- ZnK2SiS4 (I-4): HSE06 hybrid DFT calculated band gap 4.4 eV
- Ca4N2ClI (R-3m), (11-20) plane strained biaxially by +1.2%: r2SCAN meta-GGA volume 21 Å³/atom
- ScSbS2F2 (Pmn21): SevenNet-l3i5+D3(BJ) (machine-learned potential) lowest optical phonon at the zone centre (negative if imaginary) 37.28 cm⁻¹
- V2NbTaO10 (Amm2): PBEsol+U hole mass (harmonic mean over directions) 1.744 m_e
- Al2Cu2NiRhZr2 (P-4m2): PET-OMat-S (machine-learned potential) (remark: without LO-TO splitting) highest zone-center phonon 279 cm-1
- SnPb3Te4 (P4/mmm): GFN1-xTB (tight binding) volume 29 Å³/atom
- YK2SbTe4 (P2/m): HSE06 hybrid DFT calculated smallest direct gap 1.804 eV
- FeTi5 (P4/mmm): HSE06 hybrid DFT bulk modulus 138 GPa
- WTaSi2 (P-6m2), on the lattice of WMoSi2: DFT-LDA density of states within about 0.2 eV of the Fermi level 0.524 states/eV per atom, mean Fermi velocity 4.791 10⁵ m/s
- GaPt2Ca2 (C2/m): r2SCAN meta-GGA lattice constant a 7.060 Å, lattice constant b 8.872 Å, lattice constant c 4.198 Å, density 8.493 g/cm³, mean distance to the nearest neighbour 2.750 Å, mean distance from Pt to its 10 nearest neighbours 2.912 Å
- hexagonal Ga2S3, (11-20) plane strained biaxially by -1%: HSEsol calculated band gap 2.9 eV [measured: unstrained Ga2S3 (Cc): band gap 3.2 eV]
- CdLi2GeS3Se (Cm): AM05 (remark: doubtful: it includes the strain energy of another functional's geometry) formation energy -0.8 eV/atom
- ZnNiRhLa (R3m): r²SCAN+SOC calculated band gap 0.0 eV
- rock-salt SnSe: DFT (PBEsol) bulk modulus 55 GPa [measured: SnSe (Pnma): bulk modulus 31 GPa (isothermal)]
- Al3InAs2Sb2 (R3m): DFT (PBEsol) lowest optical phonon at the zone centre (negative if imaginary) 38.62 cm⁻¹
- Al4Ga2N5P (P3m1), (11-20) plane strained biaxially by +2.25%: HSEsol+SOC density of states within about 0.4 eV of the Fermi level 0.036 states/eV per atom, energy relative to the unstrained cell 12.99 meV/atom, mean in-plane stress, positive in tension 7.845 GPa
- Cu4W (I4/mmm): MACE-MPA-0 (machine-learned potential) shear modulus (Hill average) 56.70 GPa, Young's modulus (Hill average) 152.0 GPa, elastic constant C11 281.7 GPa, elastic constant C12 90.33 GPa, elastic constant C13 128.3 GPa, elastic constant C33 186.8 GPa
- ScSbTe (P4/nmm), lattice parameters set to ScSbSe values: HSE06 hybrid DFT density of states within about 0.2 eV of the Fermi level 0.304 states/eV per atom
- TlRb2NaF6 (R-3), (0001) plane strained biaxially by -2.25%: DFT-LDA energy relative to the unstrained cell 3.470 meV/atom, mean in-plane stress, positive in tension -1.572 GPa
- ordered In0.25Al0.75N (Amm2): r2SCAN meta-GGA volume 12 Å³/atom
- GaAlO3 (R32): MS1 formation energy -2.5 eV/atom
- RhSrKH6 (F-43m), (110) plane strained biaxially by +1%: r2SCAN meta-GGA (remark: without LO-TO splitting) highest zone-center phonon 1897 cm-1
- Ti5MoCo4 (P4/mmm), +1.5% biaxial strain in the (110) plane: r²SCAN+rVV10 density of states within about 0.2 eV of the Fermi level 1.009 states/eV per atom, energy relative to the unstrained cell 4.758 meV/atom, mean in-plane stress, positive in tension 3.766 GPa
- PdNi2Se4 (Cmmm): DFT (PBEsol) volume 17 Å³/atom
- ZrK2F6 (P-31m): HSE06 hybrid DFT formation energy -3.6 eV/atom
- CdGe2Br6 (C2/m): DFT-LDA volume 27 Å³/atom
- PbSnSi2O8 (Cmmm): PET-OMat-S (machine-learned potential) (remark: without LO-TO splitting) highest zone-center phonon 763 cm-1
- Fe2CoPd (Cmmm): DFT (PBEsol) volume 12 Å³/atom
- V2Zn3O8 (P-1): r²SCAN+rVV10 volume 12 Å³/atom
- Zn2HgS2Se (Imm2): HSE06 hybrid DFT calculated band gap 1.5 eV
- AlGaS3 (Cc), uniaxial [001] strain of +1.5%, laterally clamped: r2SCAN meta-GGA static dielectric constant 9
- Pb2HfGeO8 (Cmm2): r2SCAN meta-GGA hole mass (harmonic mean over directions) 1.857 m_e